Formula & Space group & Case & measured & Method & Remark & Result \\
\hline
Sn$_{2}$Ge$_{3}$S$_{2}$Se$_{3}$ & #160 & ε_[0001] = -1.5%, uniaxial & - & LDA & doubtful: it relaxed to a cell whose proportions differ from the given one's by over 8% & energy relative to the unstrained cell 0.723 meV/atom; uniaxial stress, positive in tension -0.728 GPa \\
InAl$_{2}$P$_{2}$Sb & #8 & ε_[100] = -1.2%, uniaxial & - & HSE06 & - & calculated smallest direct gap 1.736 eV \\
MgZnGeS$_{4}$ & #82 & lattice parameters set to CdZnGeS$_{4}$ values & - & PBEsol & without LO-TO splitting & top optical phonon 378 cm⁻¹ \\
Hf$_{2}$ZrNbN$_{4}$ & #156 & - & - & PBEsol & - & bulk modulus 288 GPa \\
F6 Na1 Ru1 & No. 148 & - & - & BLYP & - & net moment 0.38 μB per atom \\
orthorhombic Pb$_{3}$SSe$_{2}$SnTe & Pmm2, no. 25 & - & - & PBEsol & - & energy of formation -0.46 eV per atom \\
Na2TlInF6 & R3 & +4.5% shear strain between [0001] and [11-20] & - & CAM-B3LYP & - & calculated band gap 8.11 eV \\
half-Heusler ScAuSn & F-43m & - & volume 22.04 Å³/atom (diffraction) & MACE-MPA-0 (machine-learned potential) & - & volume 23.2 Å³ per atom \\